{"compound": "Cd7Gd3", "space_group": "Cmmm, #65", "method": "GGA-PBEsol", "longitudinal speed of sound in a polycrystal [km/s]": 3.179, "transverse speed of sound in a polycrystal [km/s]": 1.593, "elastic Debye temperature [K]": 187.0}
{"compound": "C4HfNbTaW", "space_group": "Cm, #8", "system": "uniaxial [001] strain of -1.5%, laterally clamped", "method": "GGA-PBEsol", "density of states within about 0.2 eV of the Fermi level [states/eV per atom]": 0.304, "energy relative to the unstrained cell [meV/atom]": 4.832, "uniaxial stress, positive in tension [GPa]": -9.529}
{"compound": "BiLa2SbY", "space_group": "Pmc21, #26", "method": "AM05", "remark": "doubtful: it includes the strain energy of another functional's geometry", "formation energy [eV/atom]": -0.94}
{"compound": "CsO4RbRe", "space_group": "I-4, #82", "method": "GGA-PBEsol", "net magnetic moment [μB/atom]": 0.14}
{"compound": "Au2GaInTe4", "space_group": "I-42m, #121", "system": "lattice parameters set to Ag2InGaTe4 values", "method": "GGA-PBEsol", "elastic constant C44 [GPa]": 24.42, "Poisson's ratio (Hill average)": 0.349, "longitudinal speed of sound in a polycrystal [km/s]": 3.161, "transverse speed of sound in a polycrystal [km/s]": 1.521, "elastic Debye temperature [K]": 161.4}
{"compound": "Ge3Se3SnTe", "space_group": "Pm, #6", "method": "LDA", "calculated smallest direct gap [eV]": 0.570}
{"compound": "CoNi2PtSi4", "space_group": "I4mm, #107", "system": "biaxially strained by -1.2% in the (001) plane", "method": "r²SCAN", "lattice constant a [Å]": 3.616, "lattice constant c [Å]": 14.52, "density [g/cm³]": 8.466, "mean distance to the nearest neighbour [Å]": 2.294, "shortest distance from Ni to its first shell of neighbours [Å]": 2.280, "longest distance from Ni to its first shell of neighbours [Å]": 2.283}
{"compound": "Ga2Se2Te", "space_group": "I41md, #109", "system": "biaxially strained by -0.75% in the (001) plane", "method": "GGA-PBEsol", "volume [Å³/atom]": 27.9, "observed": "unstrained Ga2Se2Te (I41md): volume = 28.26 Å³/atom (diffraction)"}